{"compound": "SiGe", "space_group": "R-3m", "system": "+0.75% biaxial strain in the (0001) plane", "method": "PBEsol", "lattice constant a [Å]": 3.958, "lattice constant c [Å]": 19.20, "density [g/cm³]": 3.852, "mean distance to the nearest neighbour [Å]": 2.404, "shortest distance from Ge to its first shell of neighbours [Å]": 2.409, "longest distance from Ge to its first shell of neighbours [Å]": 2.438}
{"compound": "alpha-FeSO4", "system": "-2.4% uniaxial strain along [100]", "method": "MACE-MPA-0 (machine-learned potential)", "energy relative to the unstrained cell [meV/atom]": 1.941, "uniaxial stress, positive in tension [GPa]": -2.063}
{"compound": "CoAl", "space_group": "R-3m", "system": "+1% biaxial strain in the (0001) plane", "method": "MACE-MPA-0 (machine-learned potential)", "volume [Å³/atom]": 12.4}
{"compound": "SnSi3O8", "space_group": "Fmm2", "method": "MACE-MPA-0 (machine-learned potential)", "energy of formation [eV/atom]": -2.55}
{"compound": "BP", "space_group": "P-6m2", "system": "started as WC type", "method": "AM05", "density of states within about 0.2 eV of the Fermi level [states/eV per atom]": 0.294, "mean Fermi velocity [10⁵ m/s]": 15.32}
{"compound": "Janus SnSSe", "space_group": "P3m1", "system": "+2.4% uniaxial strain along [11-20]", "method": "HSE06", "calculated band gap [eV]": 1.25, "experiment": "SnSSe (alloy, P-3m1): band gap = 1.59 eV (nanostructure, diffuse reflectance)"}
{"compound": "Bi3Ge", "space_group": "Cm", "system": "on the lattice of Bi3Sb", "method": "PBE", "density of states within about 0.2 eV of the Fermi level [states/eV per atom]": 0.558}
{"compound": "HfFeRbF7", "space_group": "Cmcm", "method": "PBE+U", "volume [Å³/atom]": 15.3}
{"compound": "α-PbCsBr3", "system": "-1.5% uniaxial strain along [110]", "method": "PBEsol", "density [g/cm³]": 4.794, "mean distance to the nearest neighbour [Å]": 3.159, "shortest distance from Br to its first shell of neighbours [Å]": 2.926, "longest distance from Br to its first shell of neighbours [Å]": 2.933, "mean transverse strain [%]": 0.588, "experiment": "unstrained PbCsBr3 (orthorhombic, Pnma): density = 4.87 g/cm³ (300 K)"}
{"compound": "cubic perovskite AlLaO3", "system": "+1.5% uniaxial strain along [110]", "method": "PBE", "calculated band gap [eV]": 3.39, "experiment": "unstrained AlLaO3 (amorphous): band gap = 5.6 eV"}
{"compound": "NiAgAsCl", "space_group": "R3m", "system": "at 10 GPa", "method": "PBEsol", "lattice constant a [Å]": 3.091, "lattice constant c [Å]": 22.54, "density [g/cm³]": 7.400, "mean distance to the nearest neighbour [Å]": 2.346, "shortest distance from As to its first shell of neighbours [Å]": 2.280, "longest distance from As to its first shell of neighbours [Å]": 2.419}
{"compound": "cubic double perovskite BiBa2SbO6", "system": "-1% uniaxial strain along [111]", "method": "PBE", "lattice constant a [Å]": 8.664, "density [g/cm³]": 7.164, "mean distance to the nearest neighbour [Å]": 2.251, "shortest distance from Sb to its first shell of neighbours [Å]": 2.019, "longest distance from Sb to its first shell of neighbours [Å]": 2.019, "mean transverse strain [%]": 0.328, "experiment": "unstrained BiBa2SbO6 (Fm-3m): a = 8.579 Å (diffraction)"}
{"compound": "Ga3InSb4", "space_group": "Pm", "method": "PBE", "lattice constant a [Å]": 7.345, "lattice constant b [Å]": 4.451, "lattice constant c [Å]": 7.729, "density [g/cm³]": 5.329, "mean distance to the nearest neighbour [Å]": 2.710, "β of the conventional cell [°]": 90.01}
{"compound": "Al5P3As2", "space_group": "I-4m2", "method": "r2SCAN", "remark": "without LO-TO splitting", "top optical phonon [cm-1]": 463}
{"compound": "WMn", "space_group": "R-3m", "method": "SCAN", "remark": "not the ground state", "density of states within about 0.2 eV of the Fermi level [states/eV per atom]": 0.974, "mean Fermi velocity [10⁵ m/s]": 4.534, "spin polarisation near the Fermi level [%]": -10.49, "largest spin moment on one atom [μB]": 2.415}
{"compound": "Hf2ZrSiO8", "space_group": "I-4m2", "method": "PBE", "density [g/cm³]": 6.824, "mean distance to the nearest neighbour [Å]": 1.853, "lattice constant a [Å]": 6.756, "lattice constant c [Å]": 6.443, "mean distance from the Zr site to its 4 nearest neighbours [Å]": 1.939}
{"compound": "Co3S4", "space_group": "Fd-3m", "system": "+0.75% biaxial strain in the (110) plane", "method": "PET-MAD-S 1.6 (machine-learned potential)", "volume [Å³/atom]": 14.2, "experiment": "unstrained Co3S4 (Fd-3m): volume = 14.91 Å³/atom (diffraction)"}
{"compound": "Pd2Pt2Fe3Mn", "space_group": "Pmmm", "method": "PBE", "net moment [μB/atom]": 1.67}
{"compound": "Sn2GaAgO6", "space_group": "R3", "method": "PBE", "energy of formation [eV/atom]": -1.33}
{"compound": "LiCl", "space_group": "P63mc", "method": "PET-OMAD-S+D3(BJ) (machine-learned potential)", "energy relative to the rocksalt structure [meV/atom]": 52.46}
{"compound": "CdCaCl4", "space_group": "C2/m", "method": "r2SCAN", "remark": "doubtful: it includes the strain energy of another functional's geometry", "energy of formation [eV/atom]": -2.01}
{"compound": "CeLaH6", "space_group": "R-3m", "method": "MACE-MPA-0 (machine-learned potential)", "energy of formation [eV/atom]": -0.61}
{"compound": "HfSnS4", "space_group": "P-3m1", "system": "at 1 GPa", "method": "PBE+D3(BJ)", "change in volume [%]": -2.826}
{"compound": "hcp Co", "space_group": "P63/mmc", "method": "r2SCAN", "density of states within about 0.2 eV of the Fermi level [states/eV per atom]": 0.788, "spin polarisation near the Fermi level [%]": -68.95, "shear modulus (Hill average) [GPa]": 79.46, "Young's modulus (Hill average) [GPa]": 212.7, "elastic constant C11 [GPa]": 328.2, "elastic constant C12 [GPa]": 218.8, "experiment": "shear modulus = 76.4 GPa (hcp), Young's modulus = 211 GPa (hcp), C11 = 307.1 GPa (hcp, single crystal, 298 K, adiabatic), C12 = 165 GPa (hcp)"}
{"compound": "WRuCo6", "space_group": "P-6m2", "method": "PBEsol", "energy of formation [eV/atom]": -0.01}
{"compound": "Fe2VTi", "space_group": "P4/mmm", "system": "+1% biaxial strain in the (001) plane", "method": "PBEsol", "density of states within about 0.2 eV of the Fermi level [states/eV per atom]": 0.954, "mean Fermi velocity [10⁵ m/s]": 2.475, "spin polarisation near the Fermi level [%]": 59.17, "largest spin moment on one atom [μB]": 0.536, "energy relative to the unstrained cell [meV/atom]": 2.384, "mean in-plane stress, positive in tension [GPa]": 3.232}
{"compound": "Mo2HfN3", "space_group": "P63/mmc", "method": "r2SCAN", "lattice constant a [Å]": 2.918, "lattice constant c [Å]": 17.20, "density [g/cm³]": 10.80, "mean distance to the nearest neighbour [Å]": 2.203, "shortest distance from Hf to its first shell of neighbours [Å]": 2.243, "longest distance from Hf to its first shell of neighbours [Å]": 2.243}
{"compound": "AlGa2P3", "space_group": "P3m1", "system": "+2% biaxial strain in the (0001) plane, other dimensions held", "method": "CHGNet 0.3.0 (machine-learned potential)", "energy relative to the unstrained cell [meV/atom]": 8.582, "mean in-plane stress, positive in tension [GPa]": 3.119}
{"compound": "Ti2SrBaO6", "space_group": "Cmmm", "system": "on the lattice of BaSrHf2O6", "method": "r2SCAN", "mean electron mass [m_e]": 0.71}
{"compound": "Al5GaAs6", "space_group": "Pmm2", "system": "+3% biaxial strain in the (001) plane", "method": "PBE", "hole mass (harmonic mean over directions) [m_e]": 0.169, "energy relative to the unstrained cell [meV/atom]": 13.15, "mean in-plane stress, positive in tension [GPa]": 2.903}
{"compound": "AlGa3InN5", "space_group": "P1", "system": "P1 order with 80% unlike pairs", "method": "GFN1-xTB (tight binding)", "bulk modulus [GPa]": 95}
{"compound": "Fe4Co3Pd", "space_group": "Im-3m", "system": "+3.6% shear strain between [001] and [110]", "method": "MACE-MPA-0 (machine-learned potential)", "energy relative to the unstrained cell [meV/atom]": 6.913, "shear stress [GPa]": 5.001}